## NbSi3C4 in R3m, (11-20) surface, 4.7 Å film
PBEsol results
surface energy per unit area: 2.46 J/m^2

## Ga4AsP3 in P-43m
PBE results
volume per atom: 21.9 Å^3/atom

## In4TeSeS2 in P3m1, selenium-site bismuth, 1 in 4
PBE+D3 results
remark: doubtful: it includes the strain energy of another functional's geometry
ΔE_sub: 1.93 eV

## NaYS2 in R-3m, Bi substituting for Y, 1 in 7
LDA results
calculated widest DOS gap near the Fermi level E_F: 2.395 eV
calculated energy of the lowest unoccupied state relative to the highest occupied state: 2.395 eV
experiment: NaYS2 (R-3m): band gap = 4.01 eV (doped, band edge in photoluminescence excitation)

## Mg4SeTe3 in P3m1, neutral magnesium vacancy (site 3 of 4), under -1% of biaxial strain in the (0001) plane (on the ordered crystal's own axes), 32-atom cell
r2SCAN results
remark: doubtful: the moment doesn't fit the electron count, so bands are partly filled on this k-mesh
calculated widest DOS gap near the Fermi level E_F: 2.899 eV
calculated energy of the lowest unoccupied state relative to the highest occupied state: 0.000 eV

## Ni3CoGeSi3 in Pm, neutral antisite germanium on the nickel sublattice (next to 2 Co, 2 Ge, 2 Ni and 4 Si), 32-atom cell
PBEsol results
density of states within about 0.4 eV of the Fermi energy: 0.343 states/eV per atom

## AlGaInAs3 in P3m1
MACE-MPA-0+D3(BJ) (machine-learned potential) results
wavenumber of the lowest-lying optical phonon at the Brillouin zone centre (negative if imaginary): 42.97 cm^-1

## TiZrSrBaO6 in F-43m
PBE results
bulk elastic modulus: 159 GPa

## CdZn5O6 in P3m1, In substituting for Zn (site 2 of 5), 20% In
PBE+D3(BJ) results
calculated energy of the lowest unoccupied state relative to the highest occupied state: 0.000 eV

## BC8 Ge(1 1 0) surface, 9.8 Å film, hydrogen-capped
r2SCAN results
centre-to-centre vertical distance between the film's highest and lowest atoms other than hydrogen: 9.468 angstrom
smallest separation between two non-hydrogen atoms: 2.397 angstrom

## SnTiS4 in Imma
r2SCAN results
remark: doubtful: it includes the strain energy of another functional's geometry
formation energy: -0.94 eV per atom

## Al6P2AsSb3 in Pmm2, neutral aluminum vacancy (site 1 of 6), 24-atom cell, from the pure elements
PBE results
remark: doubtful: it includes the strain energy of another functional's geometry
defect formation enthalpy ΔH_f: 4.12 eV